First-principles data

Ni3Cu3Sn2 (R-3m) was studied in MACE-MPA-0 (machine-learned potential), where its volume equals 13.6 Å³/atom.
Experiment gives NaMgAs (P4/nmm) a volume of 23.18 Å³/atom (diffraction). tetragonal NaMgAs (P4/nmm) was studied in WC, where its volume equals 23.1 Å³/atom.
Experiment gives GaP (F-43m) a volume of 20.24 Å³/atom (diffraction). Within SCAN, hexagonal gallium(III) phosphide is found to have a volume of 20.2 Å³/atom.
Experimentally, Ge (Fd-3m) has a volume of 22.64 Å³/atom (298 K, diffraction). Within GFN1-xTB (tight binding), hexagonal-diamond germanium is found to have a volume of 24.3 Å³/atom.
rhombohedral SrPbCl4 (R-3m) (+3% axial strain in the [11-20] direction) was studied in LDA, where its volume equals 26.9 Å³/atom.
Within PET-OMat-S (machine-learned potential), orthorhombic PtPdSi2 (Pmc2_1) (+3% isotropic strain within the (001) plane) is found to have a volume of 15.6 Å³/atom.
Measurements on WO3 (P21/c) find a volume of 13.22 Å³/atom (diffraction). tetragonal tungsten(VI) oxide (P-42_1m) was studied in GGA-PBE, where its volume equals 14.3 Å³/atom.
Within PET-MAD-S 1.6 (machine-learned potential), monoclinic Pt2GeSi (Pm) (pressure: 2 GPa) is found to have a volume of 15.6 Å³/atom.
Within Tersoff (force field), Ge7Si (Pmm2) (+1.5% biaxial strain in the (100) plane) is found to have a volume of 22.8 Å³/atom.
La2Ru6SiGe3 (P-6m2) (-3.6% biaxial strain in the (0001) plane) was studied in GGA-PBEsol, where its volume equals 16.3 Å³/atom.
monoclinic LaY2LuO6 (Pm) was studied in MACE-MPA-0+D3(BJ) (machine-learned potential), where its volume equals 14.0 Å³/atom.
PtPbSeTe (P4/mmm) was studied in GGA-PBEsol, where its volume equals 23.9 Å³/atom.
rhombohedral Ge3SiC (R3m) (-3% axial strain in the [0001] direction) was studied in GFN1-xTB (tight binding), where its volume equals 19.2 Å³/atom.
Al6N5P (Cm) was studied in r²SCAN, where its volume equals 11.8 Å³/atom.
Experimentally, unstrained BN (F-43m) has a volume of 5.91 Å³/atom (diffraction). Within non-SCC DFTB (tight binding), w-boron nitride (P6_3mc) (-3% axial strain in the [11-20] direction) is found to have a volume of 6.2 Å³/atom.
cubic trizinc diantimonide (Pn-3m) (pressure: 3 GPa) was studied in GGA-PBEsol, where its volume equals 23.2 Å³/atom.
monoclinic MgPdTe4 (P2_1/c) (+0.5% isotropic strain within the (010) plane) was studied in GGA-PBE, where its volume equals 28.6 Å³/atom.
tetragonal SrBaTi2O6 (P4/mmm) was studied in MACE-MPA-0 (machine-learned potential), where its volume equals 12.7 Å³/atom.
rhombohedral Ta3NbC4 (R-3m) (+3% isotropic strain within the (0001) plane) was studied in LDA, where its volume equals 11.2 Å³/atom.
trigonal CsRbSnF6 (P3m1) (+1% isotropic strain within the (10-10) plane) was studied in PET-MAD-S 1.6 (machine-learned potential), where its volume equals 18.3 Å³/atom.
Within GGA-PBEsol, rhombohedral YAl3O6 (R-3) is found to have a volume of 10.9 Å³/atom.
Experimentally, Al2O3 (C2/m) has a volume of 9.37 Å³/atom (diffraction). Within PET-MAD-S 1.6 (machine-learned potential), theta-aluminum oxide (C2/m) is found to have a volume of 9.4 Å³/atom.
tetragonal CuSn2ZnO4 (P4mm) was studied in optB88-vdW, where its volume equals 17.2 Å³/atom.
monoclinic InAlO3 (C2/m) (+4.5% axial strain in the [001] direction) was studied in GGA-PBEsol, where its volume equals 12.0 Å³/atom.
Within MACE-MPA-0 (machine-learned potential), cubic Cs2ScTlCl6 (Fm-3m) is found to have a volume of 35.4 Å³/atom.
Within GGA-PBE, Ba2ZrSi2O8 (P4bm) (-3% biaxial strain in the (001) plane) is found to have a volume of 15.4 Å³/atom.
monoclinic ZrSn2PtTe8 (C2/m) was studied in GGA-PBEsol, where its volume equals 30.3 Å³/atom.
Cu3GeO4 (Cm) was studied in rev-vdW-DF2, where its volume equals 11.2 Å³/atom.
hexagonal Zr3Fe4Sb2 (P-62m) (+3% axial strain in the [11-20] direction) was studied in MACE-MPA-0 (machine-learned potential), where its volume equals 18.0 Å³/atom.
BaCa3 (Fm-3m) was studied in r²SCAN, where its volume equals 47.2 Å³/atom.
Within GGA-PBEsol, orthorhombic Nb3WO8 (Cmmm) (-0.75% isotropic strain within the (100) plane) is found to have a volume of 11.3 Å³/atom.
monoclinic W2MoGe3Si3 (Cm) (-0.75% axial strain in the [001] direction) was studied in SevenNet-0 (machine-learned potential), where its volume equals 14.5 Å³/atom.